Computed values

## ScMn6Sn4Ge2 (space group P6/mmm)
optB86b-vdW results
DOS within ~0.4 eV of EF: 0.595 states/eV per atom
spin polarization ratio near the Fermi energy: -8.75 %
largest single-site spin moment (m_max): 2.153 μB

## In4AlP3As2 (space group R3m), -1.6% equibiaxial strain in (0001)
PBE results
remark: doubtful: the gap is so narrow that the bands may be inverted
orientationally averaged effective hole mass (harmonic average): 0.101 m₀

## NbSSe, two-dimensional structure
MACE-MPA-0 (machine-learned potential) results
softest optical mode frequency at q = 0 (negative if unstable): 136.6 1/cm

## rutile WO2 (space group P42/mnm)
PBEsol results
DOS within ~0.2 eV of EF: 0.279 states/eV per atom

## SnGe2Si3N8 (space group Pm), under 5 GPa
r2SCAN results
volume: 11.6 Å^3/atom

## antiperovskite Ca3PbO (space group Pm-3m)
MACE-MPA-0 (machine-learned potential) results
volume: 23.6 Å^3/atom
experimental value: volume 22.77 Å³/atom (diffraction)

## orthorhombic LaFeO3
PBE results
remark: not the ground state
magnetic moment: 0.66 μ_B/atom
experimental value: saturation moment per atom 0.0088 μB (orthorhombic perovskite, single crystal, in a saturating field, weak ferromagnetic moment of canted antiferromagnet, bulk)

## CrCoBr4 (space group Cmmm), under 6 GPa
PBE results
magnetic moment: 0.17 μ_B/atom

## Al2AsN (space group P4/mmm), -4.5% [100] uniaxial strain, lateral dimensions fixed
LDA results
remark: without LO-TO splitting
maximum zone-center phonon frequency (no LO-TO splitting): 502 1/cm

## NaYS2 (space group R-3m)
PBEsol results
volume: 22.1 Å^3/atom
experimental value: volume 22.49 Å³/atom (302 K, diffraction)

## Cs2SiF6 (space group Fm-3m)
HSE06@PBE results
calculated lowest direct bandgap: 9.020 eV

## ScInAl2O6 (space group R3)
PBE results
formation energy: -2.73 eV atom⁻¹